{"formula": "LiGaS2 (lithium gallium sulfide)", "sg": "I-42d", "xc": "HSE06+BSE", "refractive index at 589 nm with excitons": 2.400}
{"formula": "Hg2 Mg3 S2 Te3", "sg": "Imm2", "xc": "BEEF-vdW", "hole mass (harmonic mean over directions) [m_e]": 0.209}
{"formula": "RbScGeCl6", "sg": "P312", "case": "-0.75% biaxial strain in the (10-10) plane", "xc": "GW (G0W0 from PBE)", "calculated smallest direct gap [eV]": 5.790}
{"formula": "VGeO4", "sg": "I-4", "case": "-1% uniaxial strain along [001]", "xc": "r²SCAN", "remark": "without LO-TO splitting", "highest zone-center phonon frequency [cm-1]": 908}
{"formula": "Cd1 Mg3 Pd6 Si2", "sg": "R3m", "xc": "PET-MAD-S 1.6 (machine-learned potential)", "bulk modulus [GPa]": 113}
{"formula": "Al4 Ge3 In1 La2", "sg": "Amm2", "xc": "r²SCAN", "formation energy [eV/atom]": -0.40}
{"formula": "F8 Si1 Sr2", "sg": "C2/m", "case": "+1% uniaxial strain along [001]", "xc": "GGA-PBEsol", "energy relative to the unstrained cell [meV/atom]": 0.475, "uniaxial stress, positive in tension [GPa]": 1.071}
{"formula": "Be2 Cd2 S3 Te1", "sg": "R3m", "xc": "PET-OMat-S (machine-learned potential)", "remark": "without LO-TO splitting", "highest zone-center phonon frequency [cm-1]": 589}
{"formula": "Zr3In", "sg": "Pm-3n", "xc": "TPSS", "formation energy [eV/atom]": -0.25}
{"formula": "Pt1 Se1 Te1", "sg": "P-3m1", "xc": "optB88-vdW", "density of states within about 0.2 eV of the Fermi level [states/eV per atom]": 0.394}
{"formula": "Ni1 Pd1 Ti5 V1", "sg": "Pmm2", "xc": "optB88-vdW", "volume [Å³/atom]": 15.1}
{"formula": "In1 Si1 Zr6", "sg": "Pm-3", "xc": "rev-vdW-DF2", "volume [Å³/atom]": 21.0}
{"formula": "magnesite (magnesium carbonate)", "xc": "GGA-PBEsol", "remark": "without LO-TO splitting", "highest zone-center phonon frequency [cm-1]": 1449, "experiment": "highest zone-centre phonon = 1446 cm⁻¹ (single crystal, Raman)"}
{"formula": "Cs3 La1 Lu2 S6", "sg": "Cm", "xc": "r²SCAN", "density [g/cm³]": 5.060, "mean distance to the nearest neighbour [Å]": 2.913, "lattice constant a [Å]": 7.100, "lattice constant b [Å]": 12.29, "lattice constant c [Å]": 8.460, "β of the conventional cell [°]": 106.3}
{"formula": "Ga1 N3 Sc2", "sg": "P2/m", "xc": "r²SCAN", "calculated band gap [eV]": 1.04}
{"formula": "CaPb2SnTe4", "sg": "P4/mmm", "case": "on the lattice of SrPb2SnTe4", "xc": "GGA-PBEsol", "remark": "doubtful", "mean electronic relative permittivity": 24.07, "long-wavelength refractive index (mean over directions)": 4.906}
{"formula": "Ni3N (nickel nitride)", "sg": "P-6m2", "xc": "v2-sregTM", "density of states within about 0.2 eV of the Fermi level [states/eV per atom]": 0.689, "mean Fermi velocity [10⁵ m/s]": 2.626, "spin polarisation near the Fermi level [%]": -42.86, "largest spin moment on one atom [μB]": 0.626}
{"formula": "C1 Hf3 N3 Ru1", "sg": "Pm-3m", "xc": "r²SCAN", "volume [Å³/atom]": 11.5}
{"formula": "Br1 Cl5 Cs1 Ge1 Tl1", "sg": "Imm2", "xc": "rev-vdW-DF2", "mean electron effective mass [m_e]": 0.44}
{"formula": "La1 Mg3", "sg": "Pm-3m", "xc": "WC", "density of states within about 0.2 eV of the Fermi level [states/eV per atom]": 1.126, "mean Fermi velocity [10⁵ m/s]": 3.214}
{"formula": "Cd5 Se3 Te2", "sg": "Imm2", "case": "+0.8% biaxial strain in the (010) plane", "xc": "GGA-PBEsol", "lowest optical phonon at the zone centre (negative if imaginary) [cm⁻¹]": 29.93}
{"formula": "TaO (tantalum monoxide)", "sg": "R-3m", "xc": "r²SCAN", "volume [Å³/atom]": 11.0, "experiment": "TaO (Fm-3m): volume = 10.81 Å³/atom (diffraction)"}
{"formula": "Ag1 Cl3 Sn1", "sg": "P1", "xc": "GGA-PBEsol", "elastic Debye temperature [K]": 95.51}
{"formula": "Al1 Mo1 Nb2", "sg": "Ama2", "xc": "r2SCAN+SOC", "formation energy [eV/atom]": -0.24}
{"formula": "Ni1 O4 Ta1", "sg": "F222", "case": "on the lattice of FeTaO4", "xc": "HSE", "largest spin moment on one atom [μB]": 1.117}
{"formula": "C1 Si6 Sn1", "sg": "P3m1", "case": "at 10 GPa", "xc": "mBEEF", "density of states within about 0.2 eV of the Fermi level [states/eV per atom]": 0.152}
{"formula": "F6 Pb1 Rh1", "sg": "R-3", "xc": "DFT-LDA", "density of states within about 0.2 eV of the Fermi level [states/eV per atom]": 0.864, "spin polarisation near the Fermi level [%]": -72.75, "largest spin moment on one atom [μB]": 0.473}
{"formula": "Co4 Hf1 Nb1 Si4", "sg": "Cmmm", "case": "+2.4% uniaxial strain along [100], other dimensions held", "xc": "r²SCAN", "mean distance to the nearest neighbour [Å]": 2.344, "shortest distance from Si to its first shell of neighbours [Å]": 2.221, "longest distance from Si to its first shell of neighbours [Å]": 2.340}
{"formula": "clinopyroxene magnesium metagermanate", "xc": "r2SCAN+D3(BJ)", "remark": "doubtful: it includes the strain energy of another functional's geometry", "formation energy [eV/atom]": -2.39, "experiment": "MgGeO3 (phase not stated): formation enthalpy = -1208.3 kJ/mol (298 K)"}
{"formula": "Ga1 Lu1 O3", "sg": "R32", "xc": "GGA-PBEsol", "lowest optical phonon at the zone centre (negative if imaginary) [cm⁻¹]": 121.5, "mean electronic relative permittivity": 4.521, "mean lattice thermal conductivity at 300 K [W/(m K)]": 3.958, "lattice thermal conductivity across the c axis at 300 K [W/(m K)]": 4.214, "lattice thermal conductivity along the c axis at 300 K [W/(m K)]": 3.448, "mean lattice thermal conductivity at 300 K with a single isotope of each element [W/(m K)]": 3.961}
{"formula": "As2 Br1 I1 Sr4", "sg": "R-3m", "xc": "DFT-LDA", "calculated band gap [eV]": 1.43}
{"formula": "δ-AuSn", "sg": "P6_3/mmc", "xc": "PET-MAD-S 1.6 (machine-learned potential)", "lowest optical phonon at the zone centre (negative if imaginary) [cm⁻¹]": 47.73}